Computed values

Compound, Symmetry, System, Theory, Remark, Result, measured
w-AlN, -, +0.5% biaxial strain in the (10-10) plane, PBE, -, electron band mass 0.29 m_e, -
PbSiGe2, P-4m2, -, rVV10, -, DOS near EF (about ±0.4 eV) 0.149 states/eV per atom, -
Y2RuAlO6 (yttrium ruthenium aluminum oxide), Fm-3m, -, PBE, -, net magnetic moment μ 0.09 μ_B/atom, -
B2 AlCo, Pm-3m, -, PBEsol, doubtful, average band velocity magnitude at EF 2.929 10⁵ m/s, -
Pb7Bi4Se13 (lead bismuth selenide), C2/m, -0.5% uniaxial strain along [100], PET-OMAD-S (machine-learned potential), -, volume 28.5 A^3/atom, "unstrained Pb7Bi4Se13 (C2/m): volume = 28.43 Å³/atom (100 K, diffraction)"
Al-Co-Pt-Ni compound AlCoPtNi, Pmm2, -, PBEsol, doubtful, DOS near EF (about ±0.2 eV) 1.007 states/eV per atom; average band velocity magnitude at EF 2.316 10⁵ m/s; spin polarization ratio near the Fermi energy -55.27 %; largest local spin magnetic moment μ_spin 1.188 Bohr magnetons, -
ThCo2H2 (thorium cobalt hydride), P6/mmm, -, r2SCAN+rVV10, -, volume 11.0 A^3/atom, -
BiSbTe3, R3m, -, GW (G0W0@PBE), -, "calculated direct gap Eg,dir 0.282 eV", -
cubic AlSb, -, -, PET-OMat-S (machine-learned potential), -, volume 30.2 A^3/atom, volume = 28.86 Å³/atom (diffraction)
ordered Hf0.5Zr0.5O2, I41/a, +1.6% uniaxial strain along [001], PET-MAD-S 1.6 (machine-learned potential), -, "strain energy 2.601 meV per atom; σ (uniaxial, tension positive) 4.459 GPa", -
WMo2S6, Cm, +1.5% uniaxial strain along [010], PBE+D3(BJ), -, lattice parameter a 12.10 Å; lattice constant b 3.201 Å; lattice parameter c 9.429 Å; crystal density 6.029 g/cm³; average nearest-neighbour interatomic distance 2.397 Å; minimum distance from Mo to its nearest neighbors 2.392 Å, -
ScGeBi3Se7, P3m1, +5.4% shear strain between [0001] and [11-20], GW (G0W0@PBE), -, "calculated direct gap Eg,dir 0.923 eV", -
Sr2RuTiO6, P4/mmm, "+1.6% biaxial strain in the (001) plane, other dimensions held", LDA, doubtful, largest local spin magnetic moment μ_spin 0.104 Bohr magnetons, -
Nb3MoO8 (niobium molybdenum oxide), Cmmm, -, PET-OMat-S (machine-learned potential), -, volume 12.4 A^3/atom, -
Fe-Co-Pd-Rh compound FeCoPdRh, Pmmm, on the lattice of FeCoPdNi, PBEsol, -, net magnetic moment μ 1.26 μ_B/atom, -
HfZrCN, R3m, -, PET-OMat-S (machine-learned potential), -, ΔHf -1.45 eV per atom, -
CeAlGe (cerium aluminum germanide), I41md, -1.5% uniaxial strain along [100], SevenNet-l3i5 (machine-learned potential), -, "strain energy 1.135 meV per atom; σ (uniaxial, tension positive) -1.078 GPa", -
ordered ZrS1.5Te0.5, P3m1, -3% biaxial strain in the (0001) plane, PBE+D3(BJ), -, lattice parameter a 3.487 Å; lattice parameter c 12.69 Å; crystal density 5.051 g/cm³; average nearest-neighbour interatomic distance 2.605 Å; minimum distance from S to its nearest neighbors 2.500 Å; longest S–neighbour distance in the first coordination sphere 2.569 Å, -
LiPbAlP2 (lithium lead aluminum phosphide), Pmmm, -, PET-OMAD-S (machine-learned potential), doubtful: it relaxed to a cell whose proportions differ from the given one's by over 8%, volume 23.6 A^3/atom, -
ordered Zn0.5Cd0.5Bi2O6, Pm, +0.8% biaxial strain in the (100) plane, PBE, -, strain energy 0.686 meV per atom; direction-averaged in-plane stress σip (positive for tension) 1.176 GPa, -
AgNSe3, R3c, -, PBE, -, calculated E_gap 0.00 eV, -
In3Al2GaSe6, -, "sheet, +1.5% biaxial strain in its plane", PBEsol, doubtful, electron affinity (EA) 4.52 eV, -
V-Fe-Al compound VFe2Al, Fm-3m, -4.5% uniaxial strain along [001], PBEsol, -, "strain energy 30.07 meV per atom; σ (uniaxial, tension positive) -19.71 GPa", -
Cr3GaO, Pm-3m, at 15 GPa, vdW-DF-cx, without LO-TO splitting, maximum zone-center phonon frequency (no LO-TO splitting) 584 cm-1, -
ordered Fe3Ge0.5Si0.5, P4/mmm, +1% biaxial strain in the (001) plane, PBE, -, DOS near EF (about ±0.2 eV) 0.735 states/eV per atom; spin polarization ratio near the Fermi energy -60.14 %; largest local spin magnetic moment μ_spin 2.217 Bohr magnetons; strain energy 0.931 meV per atom; direction-averaged in-plane stress σip (positive for tension) 1.283 GPa, -
CuITe2, P21/c, +6.75% shear strain between [001] and [010], PET-OMat-S+D3(BJ) (machine-learned potential), doubtful: it relaxed to a cell whose proportions differ from the given one's by over 8%, strain energy 6.988 meV per atom; shear stress 1.137 GPa, -
K3Cd2Cl7 (potassium cadmium chloride), I4/mmm, on the lattice of K3Mn2Cl7, HSE06, -, calculated E_gap 3.94 eV, -
PtNiSi2 (platinum nickel silicide), Pmn21, "+3% uniaxial strain along [010], other dimensions held", PBEsol, doubtful, strain energy 10.41 meV per atom, -
HfSn3O8 (hafnium tin oxide), P-4m2, -, RPBE, -, calculated E_gap 1.53 eV, -
zincblende CTa, -, +4.5% shear strain between [001] and [110], PBEsol, -, DOS near EF (about ±0.2 eV) 0.365 states/eV per atom; average band velocity magnitude at EF 6.857 10⁵ m/s; strain energy 7.726 meV per atom; shear stress 3.966 GPa, -
Ag-Zn-In compound Ag6ZnIn, P4/mmm, -, LDA, "doubtful: the k-mesh, or the interpolation on it, may be too coarse", DOS near EF (about ±0.2 eV) 0.299 states/eV per atom, -
cubic GeTe, -, -, PBEsol, -, ΔHf -0.09 eV per atom, GeTe (R3m): formation enthalpy = -33.4 kJ/mol (298 K)